Zr2Ir3Ga (P63/mmc) | r²SCAN | formation energy -0.86 eV per atom
Ir2In2B (Immm) | r²SCAN | net magnetic moment 0.00 μB per atom
LaIrSi (I41md) | r²SCAN | net magnetic moment 0.00 μB per atom
magnesite (MgCO3) (R-3c) | r²SCAN | density 3.02 g/cm³ | energy above competing phases -150 meV/atom | cohesive energy 5.78 eV/atom [observed: density 2.958 g/cm³ (magnesite), cohesive energy 2725 kJ/mol (standard enthalpy of atomisation)]
CuI, doped with 10^20.7 cm⁻³ Li, grown at 300 °C with anion share 1 | VASP (PBEsol with hybrid band edges) | log10 of the holes per cm³ 19.37 | log10 of the compensating charge per cm³ 17.45 | log10 of the solubility per cm³ 21.36 | supersaturation -0.0755 eV
NbS2Cl2 (001) (P-1) | r2SCAN+rVV10 | semilocal ionisation energy 5.78 eV | semilocal electron affinity 4.03 eV
TlCuS (P4/nmm) | HSE | theoretical band gap 0.66 eV
perovskite KMgF3 (Pm-3m) | PBEsol, Reuss's bound at 300 K | Reuss bulk modulus at 300 K by PBEsol 66 GPa [observed: bulk modulus 75.6 GPa (cubic perovskite, 298 K, adiabatic, from single-crystal elastic constants, ultrasonic pulse)]
AuMo6S8 (R-3) | r²SCAN | formation energy -0.73 eV per atom
BaSrPdAg (111) (F-43m) | r2SCAN+rVV10 | surface energy 0.67 J/m²
TlGaF6 (P312) | r²SCAN | mean electron effective mass 0.50 electron masses
HfO2: the (−111) surface of monoclinic HfO2 with 5 F and 1 H added, and 2 O removed, structure 114c12 | Our DFT code (PBEsol) | energy from the start -1.40 eV
Ti2Ta4Al2C5 (R-3m) | r²SCAN | formation energy -0.71 eV per atom
GeO2 (Pnma) | r²SCAN | net magnetic moment 0.00 μB per atom
Hg2Zr3Te8 (0001) (R-3m) | r2SCAN+rVV10 | ionization potential 5.26 eV
Na2CaP4O12 (P4/nbm) | r²SCAN | theoretical least direct gap 6.35 eV
strained Si (ε = +0.315%) doped to N_Al = 2 × 10¹³ cm⁻³ | effective-mass theory with HSE06 parameters and dopant level | binding energy 43.9 meV
Ba2SeS (R-3m) | r²SCAN | net magnetic moment 0.00 μB per atom
AgGeI3 (P3m1) | HSE | theoretical band gap 1.23 eV
ThNH (R-3m) | r2SCAN+rVV10 | volume 15.1 Å³ per atom
threefold-coordinated F next to Ge in ZrO2 at Δμ(O) = −3 eV | VASP (PBEsol, Makov-Payne) | optical depth of the first electron 2.36 eV | binding energy 0.0953 eV
SnO containing 10^17 Na atoms/cm³, grown at 300 °C and anion richness 0 (0 = anion-poor, 1 = anion-rich) | VASP (PBEsol with hybrid band edges) | acceptor level 0.0606 eV
SrAuSi (P213) | r²SCAN | volume 24.4 Å³ per atom
Hf2Au (I4/mmm) | r2SCAN+rVV10 | volume 20.1 Å³ per atom [observed: volume 20.19 Å³/atom (diffraction)]